First-principles data

* YSi3 (space group I4/mmm), Co substituting for Si (site 2 of 2), 1 in 24: r2SCAN meta-GGA lattice parameter a 7.209 Å, c-axis lattice parameter 10.76 Å, average distance from the impurity site to the 5 nearest atoms 2.355 Å, lattice volume change on a per-atom basis -0.967 %
* rutile vanadium dioxide (space group P4₂/mnm, no. 136): DFT (PBEsol) lattice parameter a 4.536 Å, c-axis lattice parameter 2.802 Å [experiment: a = 4.53, c = 2.869 Å (rutile, tetragonal high-temperature phase)]
* beta-Nb2C (space group P-31m), Bi substituting for Nb, 1 in 18: r2SCAN meta-GGA lattice parameter a 5.480 Å, c-axis lattice parameter 4.965 Å, average distance from the impurity site to the 3 nearest atoms 2.484 Å, lattice volume change on a per-atom basis 1.911 %
* Cs2SbOF5 (space group I4mm): HSE06 hybrid DFT lattice parameter a 6.409 Å, c-axis lattice parameter 10.03 Å
* HoCoIn₅ (space group P4/mmm, no. 123): DFT (PBEsol) lattice parameter a 4.507 Å, c-axis lattice parameter 7.379 Å [experiment: a = 4.547, c = 7.411 Å (diffraction)]
* TaNbFe₂B₂ (space group Amm2, no. 38), substitutional C on the B site (site 1 of 2), on 1 of 10 sublattice sites: r2SCAN meta-GGA lattice parameter a 3.057 Å, b-axis lattice constant 3.221 Å, c-axis lattice parameter 13.92 Å, average distance from the impurity site to the 2 nearest atoms 1.751 Å, lattice volume change on a per-atom basis -0.610 %
* NiNb₂S₄Se₂, substitutional Te on the S site (next to 3 Nb) in a sheet, on 1 of 12 sublattice sites: r2SCAN meta-GGA lattice parameter a 3.345 Å, b-axis lattice constant 18.10 Å, thickness d from the bottommost to the topmost atom 3.502 Å, average distance from the impurity site to the 3 nearest atoms 2.874 Å, per-atom area change ΔA/A0 0.963 %
* Sr2Bi2O5 (space group P21/m), Mg substituting for Bi (site 1 of 2), 1 in 8: r2SCAN meta-GGA lattice parameter a 7.348 Å, b-axis lattice constant 6.162 Å, c-axis lattice parameter 7.662 Å, average distance from the impurity site to the 3 nearest atoms 1.887 Å, lattice volume change on a per-atom basis -1.449 %
* IGZO (space group R3m, no. 160), substitutional Mn on the In site, on 1 of 7 sublattice sites: r2SCAN meta-GGA lattice parameter a 3.290 Å, c-axis lattice parameter 25.73 Å, average distance from the impurity site to the 6 nearest atoms 2.073 Å, lattice volume change on a per-atom basis -1.108 %
* NbCrNi₁₄ (space group P4/mmm, no. 123), substitutional Zn on the Ni site (site 1 of 5), on 1 of 28 sublattice sites: DFT (PBEsol) lattice parameter a 4.986 Å, c-axis lattice parameter 6.988 Å, average distance from the impurity site to the 12 nearest atoms 2.517 Å, lattice volume change on a per-atom basis 0.583 %
* Ba₅SrO₆ (space group C2/m, no. 12): HSE06 hybrid DFT lattice parameter a 6.703 Å, b-axis lattice constant 11.61 Å, c-axis lattice parameter 6.693 Å, crystallographic density Dx 5.885 g cm⁻³, average distance from each atom to its closest neighbor 2.680 Å, β (conventional cell) 109.5 °
* MnFe2Si (space group Fm-3m), V substituting for Fe, 1 in 16: DFT (PBEsol) (remark: doubtful) lattice parameter a 5.534 Å, average distance from the impurity site to the 8 nearest atoms 2.411 Å, lattice volume change on a per-atom basis 0.796 %
* Nb4WCr3N4 (space group P4mm): r2SCAN meta-GGA lattice parameter a 3.029 Å, c-axis lattice parameter 14.97 Å
* HfTiTe3Se (space group P1): rev-vdW-DF2 lattice parameter a 3.779 Å, b-axis lattice constant 6.555 Å, c-axis lattice parameter 7.648 Å, crystallographic density Dx 6.983 g cm⁻³, average distance from each atom to its closest neighbor 2.699 Å, average bond length from Te to its 3 closest atoms 2.837 Å
* BaPtN (space group P4₂/mmc, no. 131): r2SCAN meta-GGA lattice parameter a 3.858 Å, c-axis lattice parameter 8.471 Å
* Ca₆ZrSe₈ (space group I4/mmm, no. 139): r2SCAN meta-GGA lattice parameter a 8.329 Å, c-axis lattice parameter 11.78 Å